First-principles data

Compound	Symmetry	System	Method	Result	experiment
Ga11N11HF	Pmn21, orthorhombic	-	G₀W₀@r2SCAN	bandgap calculated with G0W0 3.70 eV	-
K2Zn2ZrS5	Cmcm, orthorhombic	-	r2SCAN	formation energy of the most stable exchange antisite pair 1.36 eV	-
Zr11NbSn6	P-31m	-	r2SCAN	heat of formation -0.49 eV/atom	-
BaIr4Al5	P4/nmm, tetragonal	-	r2SCAN+rVV10	calculated density 9.19 g/cc; energy above the convex hull of competing phases 97 meV/atom; cohesive energy of the solid 5.91 eV/atom; DOS at E_F 0.28 per eV per atom	-
ZrIr2Pt	P4/mmm, tetragonal	(212)-oriented surface	r2SCAN	specific surface energy 2.72 J/m²	-
TlCrS2	R-3m	-	r2SCAN+rVV10	heat of formation -0.84 eV/atom	-
Sr7Pb2Ta2N6	C2	neutral N vacancy	r2SCAN+rVV10	E_f(V_X) for the most electronegative element X 3.65 eV; net magnetic moment of the vacancy supercell relative to the pristine supercell 0.00 Bohr magnetons	-
PdSn2	Cmce, orthorhombic	-	r2SCAN	heat of formation -0.33 eV/atom	PdSn2 (I41/acd): formation enthalpy = -150 kJ/mol (at 300 K, by direct drop calorimetry)